formula	space group	system	method	remark	result	lab value
oxygen (O)	P4_2/mnm	at 4 GPa	HSE06+D3	-	maximum local spin moment 0.830 μ_B; median of the optical transition energies 17.38 eV	-
TiBi2FeO6	R3	-	optPBE-vdW	-	maximum local spin moment 3.520 μ_B	-
cubic potassium manganese chloride	-	at 4 GPa	PBEsol+SOC	-	maximum local spin moment 4.243 μ_B; magnitude of the largest atomic orbital magnetic moment 0.005 μ_B	KMnCl3 (α, Pnma) at ambient pressure: ordered moment 4.6 μB (for Mn)
BaFe4O7Yb	I-4	-	mTASK	4f moments left out	maximum local spin moment 3.962 μ_B	-
Br6CrMgRb	P312	-	SCAN	-	maximum local spin moment 2.776 μ_B	-
Sr2CrNbO6	Fm-3m	spins alternating (111) planes	r2SCAN meta-GGA	-	maximum local spin moment 2.734 μ_B; energy referenced to the state obtained from a ferromagnetic (FM) initial guess -31.08 meV per Cr atom	-
ReRu2Sb	Fm-3m	at the lattice parameters of MnRu2Sb	GGA-PBEsol	-	maximum local spin moment 0.903 μ_B	-
VPd5Te	P4/mmm	+1.5% uniaxial strain along [001]	HSE06 hybrid DFT	-	maximum local spin moment 1.938 μ_B	-
As3H4MnNS6	R3	-	GGA-PBEsol	-	maximum local spin moment 4.164 μ_B	-
AgBr6K2Mn	C2/m	FM	LAK	-	maximum local spin moment 4.149 μ_B	-
AlCo2InO8	P-1	at the lattice parameters of Ir2AlInO8	HSE06 hybrid DFT	-	maximum local spin moment 0.692 μ_B	-
Co3Ga2	P4/mmm	-	optPBE-vdW	-	maximum local spin moment 1.789 μ_B	-
plutonium trichloride (PuCl3)	P6_3/mmc	-	LDA+U	-	maximum local spin moment 4.737 μ_B	-
AuCuFe2O4	P-6m2	+2.4% biaxial (0001) strain at constant perpendicular cell length	r2SCAN meta-GGA	-	maximum local spin moment 4.113 μ_B; mean in-plane stress (negative in compression) 6.668 GPa	-
Mn3O6W	R-3	uniaxially strained by -1.5% along [11-20]	LDA+U+SOC	not the ground state	maximum local spin moment 4.555 μ_B; magnitude of the largest atomic orbital magnetic moment 0.019 μ_B	unstrained Mn3O6W (Ni3TeO6-type, R3): ordered moment 4.2 μB (for Mn, 5 K, neutron powder diffraction)
rhombohedral lanthanum ferrite	R-3c	uniaxially strained by +2% along [11-20]	optB88-vdW	-	maximum local spin moment 2.959 μ_B	unstrained LaFeO3 (Pnma): ordered moment 4.65 μB (for Fe, 43 K, neutron powder diffraction)
Gadox (gadolinium oxysulfide)	-	biaxially strained by +2.25% in the (11-20) plane	HSE03	-	maximum local spin moment 6.849 μ_B	unstrained Gd2O2S (P-3m1): ordered moment 6.78 μB (powder, for Gd, 1.8 K, magnetisation plateau above 12 T)
Rb2VCl2Br4	I4/mmm	spins parallel	rMS-RPBEl	-	maximum local spin moment 1.062 μ_B	-
Cl12Cu2SiSn	P-1	-	HSE06 hybrid DFT	-	maximum local spin moment 0.598 μ_B	-
C8H20AsLiO4	C2/c	at 9 GPa	r2SCAN+rVV10	-	maximum local spin moment 0.760 μ_B	-
Cl3CuIMn	P1	-	GGA-PBEsol	-	maximum local spin moment 3.567 μ_B	-
Cl5MnSc	C2/c	spin spiral, turn angle 90°	r2SCAN meta-GGA	-	maximum local spin moment 4.273 μ_B; E − E(FM start) -0.895 meV per Mn atom	-
CoCuMoRh	F-43m	-	GGA-PBEsol	not the ground state	maximum local spin moment 0.792 μ_B	-
CuCoRhF6	P312	-	PBEsol+U	-	maximum local spin moment 2.714 μ_B	-